Calculated properties

compound & space group & case & functional & volume [Å³ per atom] & measured \\
\hline
OsFe3B4 & Pm & +1% biaxial strain in the (001) plane & PET-OMat-S (machine-learned potential) & 8.7 & - \\
strontium titanate (SrTiO$_{3}$) & P4mm, no. 99 & - & PBEsol & 11.9 & SrTiO3 (Pm-3m): volume 11.85 Å³/atom (diffraction) \\